AuAg3In8 in Pm-3m
functional: DFT (PBEsol)
mean atomic volume: 23.5 Å3/atom

Fr₃KBr₄ in Cmmm
functional: DD-RSH-CAM
calculated energy band gap: 6.85 eV

CrCo₃, (0001) surface slab, about 8 Å thick, with Ir for the outermost Co
functional: DFT (PBEsol)
remark: doubtful
largest atomic spin magnetic moment: 0.422 μB

RbScSe₂O₆ in P6₃mc, neutral missing oxygen atom (VO) (3-fold site), 40-atom cell
functional: HSE06 hybrid DFT
calculated largest energy gap near the Fermi level: 3.413 eV
calculated energy gap between occupied and unoccupied states: 3.413 eV
observed: undoped RbScSe2O6 (P63mc): optical gap = 4.9 eV (298 K, UV-vis diffuse reflectance)

Ru₄IrNiAl₄ in P4mm, neutral nickel-on-iridium antisite (NiIr), 40-atom cell, from the pure elements
functional: MACE-MPA-0 (machine-learned potential)
ΔE_f: -0.22 eV

VPd in Pnma, (110) surface, 5.9 Å film
functional: DFT (PBEsol)
E_vac − E_F: 4.60 eV

ScTlGeBr₆ in P312
functional: DFT (PBEsol)
incompressibility: 17 GPa

CaSc₂Cu₉ in C2/m
functional: HSE06 hybrid DFT
remark: doubtful: the k-mesh, or the interpolation on it, may be too coarse
near-Fermi-level density of states (DOS, window half-width ≈ 0.4 eV): 0.469 states/eV per atom

Ta₂RuPt in I4/mmm, neutral platinum-on-tantalum antisite (PtTa), 32-atom cell, from the pure elements
functional: HSE06 hybrid DFT
remark: doubtful: it includes the strain energy of another functional's geometry
ΔE_f: -0.69 eV

V3Co in Pm-3n, Fe substituting for V, 1 in 24
functional: r2SCAN+rVV10
remark: doubtful: the average over energy may be far from the value at the Fermi level itself, and can even change the other way
near-Fermi-level density of states (DOS, window half-width ≈ 0.4 eV): 1.002 states/eV per atom

TiPt₈ in I4/mmm, (100) slab, 16.6 Å film
functional: HSE06 hybrid DFT
E_vac − E_F: 5.15 eV

ordered Hg₀.₄Zn₀.₆Se in Cm
functional: HSE06 hybrid DFT
lattice constant a: 7.199 Å
b-axis length: 4.157 Å
c lattice constant: 17.27 Å

MgZn₂SSe₂ in I4̄m2, (100) slab, 4.0 Å film
functional: HSE06 hybrid DFT
electron affinity χ: 3.05 eV

TiMo₂Se₆ in P3m1, neutral missing selenium atom (VSe) (site 3 of 6), 36-atom cell
functional: rVV10
near-Fermi-level density of states (DOS, window half-width ≈ 0.4 eV): 0.319 states/eV per atom

B1 cerium antimonide
functional: DFT (PBEsol)
net magnetization: 0.39 μB per atom
observed: saturation moment per atom = 1 μB (field-aligned paramagnetic phase above the 1/3 plateau, single crystal, SQUID magnetometry)

lithium peroxide in P6̄m2
functional: HSE06 hybrid DFT
calculated energy band gap: 4.10 eV
observed: LiO (P63/mmc): optical gap = 3.0 eV (powder, 295 K, UV/Vis diffuse reflectance)